First-principles data

Q: What does r2SCANh give for triclinic AgAu₃Hg₄SeS₃ (No. 1)?
A: The calculated band gap is 1.10 eV.

Task: estimate the TM result for trigonal SrBi₂O₆ (strontium bismuth oxide) (No. 162).
Answer: calculated widest gap near the Fermi level 1.378 eV and calculated gap between filled and empty levels 1.378 eV
When SrBi2O6 (P-31m) is measured, the optical gap is 2.0 eV (diffuse reflectance).

Q: What does PET-OMat-S (machine-learned potential) give for monoclinic Ir-Ni compound IrNi₅ (No. 8)?
A: The shear modulus (Hill average) is 80.25 GPa, the Young's modulus (Hill average) is 214.1 GPa, the Poisson's ratio (Hill average) is 0.334, the longitudinal speed of sound in a polycrystal is 5.261 km/s, the transverse speed of sound in a polycrystal is 2.628 km/s and the elastic Debye temperature is 388.1 K.

Task: estimate the HSE03 result for a (11-20)-oriented surface of rhombohedral Mg-Zr-Rh compound MgZr₃Rh₄ (No. 166) (film thickness 11.4 Å).
Answer: work function 4.12 eV

Q: What does HSEsol give for a (010)-oriented surface of monoclinic CsMgTlTe₂ (cesium magnesium thallium telluride) (No. 12) (film thickness 9.4 Å)?
A: The calculated band gap is 2.48 eV.

Task: estimate the DFT-LDA result for an I-for-Se substitution in hexagonal Mo₂S₂SeTe (No. 187) (1/6 substitution) (remark: doubtful: the moment doesn't fit the electron count, so bands are partly filled on this k-mesh).
Answer: net spin moment of the cell 0.602 μB and largest spin moment on one atom 0.151 μB

Task: estimate the MS0 result for a (11-20)-oriented surface of rhombohedral Ba-Pt-Al compound Ba₂Pt₂Al (No. 166) (film thickness 8.7 Å).
Answer: density of states within about 0.2 eV of the Fermi level 0.718 states/eV per atom

Q: What does GGA-PBEsol give for a (001)-oriented surface of orthorhombic W-Ir-Al compound WIr₂Al₈ (No. 71) (film thickness 5.5 Å)?
A: The surface energy is 2.05 J/m².

Q: What does r²SCAN give for a (110)-oriented surface of tetragonal Ag-Cu compound Ag₉Cu (No. 83) (film thickness 9.0 Å)?
A: The mean distance to the nearest neighbour is 2.778 Å, the distance between the film's outermost nuclei is 8.056 Å and the shortest distance between two atoms is 2.726 Å.

Q: What does r2SCAN+rVV10+SOC give for Cd substituting for Al in Co2AlSi2 (P-3m1) (1 in 9)?
A: The substitution energy is 2.56 eV.

Task: estimate the HSE result for a (110) film of Mn-Ni-Al compound MnNi₂Al₃ (ca. 8 Å thick, outermost aluminum exchanged for zinc).
Answer: net magnetic moment 0.65 μB per atom

Q: What does N12 give for a neutral Ge vacancy (4-fold site) in La2NbIr4Ge3 (P-4m2) (30-atom cell, from the pure elements) (remark: doubtful: it includes the strain energy of another functional's geometry)?
A: The formation energy is 3.77 eV.

Q: What does OFR2 give for orthorhombic ZrSi₂ (zirconium silicide) (No. 63)?
A: The density of states within about 0.4 eV of the Fermi level is 0.275 states/eV per atom.

Q: What does PBEsol+SOC give for the (10-10) surface of CsVMo2O8 (P-3m1) (4.9 Å film)?
A: The electron affinity is 4.81 eV.

Q: What does r²SCAN give for a neutral Mg-on-Al antisite defect in trigonal Mg₃RhAl₃Si₂ (magnesium rhodium aluminum silicide) (No. 157) (54-site supercell)?
A: The mean outward shift of the defect site's first shell of neighbours is 0.032 Å and the largest shift of a host atom is 0.104 Å.

Task: estimate the r2SCAN+D3(BJ)-ATM result for Ge substituting for B in Ca3BSbO3 (P63/mmc) (1 in 6).
Answer: net spin moment of the cell 1 μB and largest spin moment on one atom 0.103 μB

Task: estimate the HSE result for substitutional Nb in hexagonal diamond Si (No. 194) (1/36 substitution).
Answer: calculated widest gap near the Fermi level 0.411 eV, calculated gap between filled and empty levels 0.000 eV, net spin moment of the cell 1 μB and largest spin moment on one atom 0.651 μB
In the lab, undoped Si (4-layer polytype, P63/mmc) shows a band gap of 1.2 eV (optical transmission).

Task: estimate the PBEsol+SOC result for a (100)-oriented surface of orthorhombic Np-Al compound NpAl₄ (No. 74) (film thickness 4.4 Å) (remark: not the ground state; doubtful).
Answer: net magnetic moment 0.83 μB per atom

Q: What does r²SCAN give for a neutral C self-interstitial in hexagonal Zr₄C₃Si (No. 194) (64-site supercell)?
A: The density of states within about 0.4 eV of the Fermi level is 0.224 states/eV per atom.

Q: What does r2SCAN+D3(BJ) give for NbMo2Se6 (Cm)?
A: The density of states within about 0.2 eV of the Fermi level is 0.386 states/eV per atom.

Q: What does r2SCAN+rVV10 give for trigonal Ga₂AlAs₃ (gallium aluminum arsenide) (No. 157)?
A: The volume is 22.6 Å³ per atom.

Task: estimate the GGA-PBEsol result for cubic LaLu₃Al₄O₁₂ (lanthanum lutetium aluminum oxide) (No. 229) (remark: doubtful: the cell and its end members may not have kept one structure).
Answer: energy of mixing from LaAlO3 and LuAlO3 in the Pm-3m structure 3.582 meV/atom

Task: estimate the mBEEF result for a (010)-oriented surface of orthorhombic InGaAl₃Sb₅ (indium gallium aluminum antimonide) (No. 44) (film thickness 4.4 Å).
Answer: electron affinity 4.02 eV

Q: What does r²SCAN give for a Sc-for-Ti substitution in ilmenite NiTiO₃ (No. 148) (1/8 substitution) (remark: not the ground state)?
A: The net spin moment of the cell is 15 μB and the largest spin moment on one atom is 1.643 μB.